Calculated properties

Calculations on Sn2SiGeO8 in Immm (-2.25% biaxial strain in the (001) plane, other dimensions held) with PET-MAD-S 1.6 (machine-learned potential) yield an energy difference ΔE with respect to the unstrained lattice of 25.45 meV atom⁻¹ and a mean in-plane normal stress in the tension-positive convention of -18.63 GPa.

Calculations on RbVF3 in P63/mmc with PBE yield a me* of 0.60 m_0.

With LDA, we obtain for NiCl2 in Fm-3m (at 3 GPa) an atomic volume of 16 Å^3/atom. In the lab, NiCl2 (R-3m) at ambient pressure shows a volume of 20.31 Å³/atom (diffraction).

Calculations on La2ScV in Pmm2 with LDA yield a formation energy from the elements of 0.5 eV atom⁻¹.

With MACE-MPA-0 (machine-learned potential), we obtain for NbZrTi2O8 in Pmm2 a formation energy from the elements of -3.0 eV atom⁻¹.

Calculations on CuPt-ordered GaAlAs2 in R3m (+1.5% uniaxial strain along [0001]) with PET-OMat-S+D3(BJ) (machine-learned potential) yield a lowest zone-center optical phonon frequency (negative if imaginary) of 62.12 1/cm.

With PBEsol, we obtain for Cr2FeCoO6 in R3 an atomic volume of 9 Å^3/atom.

With PBE, we obtain for MgGaAlO4 in Imma (+2% biaxial strain in the (001) plane, other dimensions held) a mean nearest-neighbor separation of 1.978 Å, a shortest Al–X distance (X in the first shell) of 1.946 Å and a longest Al bond length in the first coordination shell of 1.986 Å.

Calculations on MgZn2O3 in Cmc21 (-1.5% biaxial strain in the (001) plane) with PET-MAD-S 1.6 (machine-learned potential) yield an atomic volume of 12 Å^3/atom.

With PBE, we obtain for cubic CsMnF3 in Pm-3m (remark: not the ground state) a net spin moment of 1.0 μB per atom.

With r2SCAN, we obtain for CoH in Fm-3m an elastic stiffness coefficient c12 of 140.0 GPa, an elastic stiffness coefficient c44 of 128.2 GPa, a maximum spin magnetic moment on a single atom of 1.553 μ_B, a Poisson's ratio (Voigt–Reuss–Hill average) of 0.262, a speed of sound (longitudinal, polycrystalline) of 6.924 km s⁻¹ and a transverse acoustic velocity vT in polycrystalline form of 3.933 km s⁻¹. In experiments on it, the ordered moment is 1.3 μB (powder, for Co).

With PBEsol, we obtain for ordered Sn0.5Ge0.5Se in P4/mmm an atomic volume of 24 Å^3/atom.

With r2SCAN, we obtain for BaMg2PAs in P4mm a directionally averaged hole effective mass (harmonic mean) of 0.568 m_0.

With PBE+U, we obtain for Sr3PtCrO6 in C2/c an atomic volume of 14 Å^3/atom.

With PBEsol, we obtain for L12 NiAu3 (remark: without LO-TO splitting) a highest phonon wavenumber at q = 0 (without LO–TO splitting) of 177 1/cm.

With r2SCAN, we obtain for Pt4SiPb3 in Pm a volumetric mass density of 14.31 g/cc, a mean nearest-neighbor separation of 2.570 Å, a lattice constant c of 6.744 Å and a ⟨d⟩ from the Pb site to its 8 NNs of 3.096 Å.